P2Te2O9 (Cc): theory against experiment

Band gap
- calculated, r2SCAN+rVV10: 4.25 eV
- calculated, DFT (r2SCAN): 4.22 eV
- calculated, DFT-PBE: 3.64 eV
- calculated, GW (G0W0 from r2SCAN): 6.03 eV
- calculated, DD-r2SCANH with spin-orbit coupling: 6.20 eV
- calculated, DD-RSH-CAM: 6.53 eV
- calculated, hybrid DFT (HSE06): 5.07 eV
- calculated, PBE0@PBE: 5.85 eV
- calculated, DFT-PBEsol: 3.65 eV
- experiment: 4.3 eV

Formation energy
- calculated, hybrid DFT (HSE06): -1.659 eV/atom
- calculated, DFT (r2SCAN): -1.753 eV/atom
- calculated, r2SCAN+rVV10: -1.813 eV/atom
- experiment: -2264.4 kJ/mol, or -1.8053 eV/atom (formation enthalpy, 298 K)

Volume
- calculated, r2SCAN+rVV10: 12.86 Å³/atom
- calculated, DFT-PBEsol: 13.22 Å³/atom
- calculated, PET-OMat-S (machine-learned potential): 13.9 Å³/atom
- calculated, DFT (r2SCAN): 13.2 Å³/atom
- calculated, hybrid DFT (HSE06): 13.4 Å³/atom
- experiment: 13.21 Å³/atom (298 K, diffraction)